## bismuth orthoarsenate (space group I41/amd)
PBE results
formation energy: -1.28 eV/atom
expt.: BiAsO4 (phase not stated): formation enthalpy = -795.21 kJ/mol (298.15 K)

## NaScTiF6 (space group P-31c)
r2SCAN results
density: 3.11 g/cm³
energy above competing phases: 79 meV/atom
cohesive energy: 5.26 eV/atom

## Ag3CuF6 (space group P21/c)
r2SCAN+rVV10 results
energy above competing phases: 23 meV/atom
cohesive energy: 3.33 eV/atom
states at Fermi level: 0.16 per eV per atom

## Ta2Ni2Os (space group I4/mmm)
r2SCAN results
magnetic moment: 0.00 μB/atom

## Cs3MoF6 (space group R-3m)
PBE results
density: 2.54 g/cm³
energy above competing phases: 61 meV/atom
cohesive energy: 4.10 eV/atom

## RbNb3O2N4 (space group Immm)
r2SCAN+rVV10 results
volume: 15.2 Å³/atom

## Co9Ni (space group P-3m1)
r2SCAN results
largest atomic moment: 1.95 μB
magnetisation: 1.86 T
size of the spin polarisation at Fermi level: 66 %
lead of parallel spins over the best other order: 56 meV per magnetic atom

## MnGaSi (space group P4/nmm)
PBE results
formation energy: -0.19 eV/atom

## VMo2C2 (space group Cmc21)
r2SCAN results
magnetic moment: 0.00 μB/atom

## Cs2NiSe4 (space group C2/m)
r2SCAN results
electronic permittivity by r2SCAN: 8.46

## melilite-type Ba2MgGe2O7
r2SCANh results
volume: 16.2 Å³/atom

## Si2H6S (space group I41md)
r2SCAN+D4 results
density: 0.60 g/cm³

## Ni6AlSe2 (space group I-4m2), non-spin-polarized
PBE results
formation energy: -0.29 eV/atom

## Sc3Ta2N6 (space group C2/m)
r2SCAN results
shear modulus: 155.5 GPa
Young's modulus: 378 GPa

## Sr2Hf2Ta2O11 (space group P21/c)
HSE06 results
formation energy: -3.30 eV/atom

## CaMgAu2 (space group Fm-3m)
r2SCAN results
density: 9.19 g/cm³
energy above competing phases: 48 meV/atom
cohesive energy: 3.34 eV/atom
states at Fermi level: 0.41 per eV per atom

## CoMoI6 (space group P1)
r2SCAN+U+rVV10 results
volume: 34.2 Å³/atom

## CaMg2Mn6P6 (space group P-3m1)
r2SCAN+rVV10 results
density: 3.71 g/cm³
energy above competing phases: 93 meV/atom
cohesive energy: 3.88 eV/atom
states at Fermi level: 0.07 per eV per atom

## CoCrS2 (space group R3m)
r2SCAN+rVV10 results
formation energy: -0.69 eV/atom

## TlPdF3 (space group Pm-3m)
r2SCAN results
formation energy: -1.60 eV/atom

## YbBeSi (space group P63/mmc)
r2SCAN results
magnetic moment: 0.01 μB/atom

## TaNi4P2 (space group P42/mnm)
r2SCAN results
density: 9.85 g/cm³
energy above competing phases: 2 meV/atom
cohesive energy: 5.36 eV/atom
states at Fermi level: 0.62 per eV per atom

## KSbO3-type Bi3Cr3O11
r2SCAN+U results
formation energy: -1.70 eV/atom

## silicon(II) bromide (space group P-1)
r2SCAN+D4 results
volume: 32.4 Å³/atom
expt.: SiBr2 (C2/c): volume = 34.42 Å³/atom (250 K, diffraction)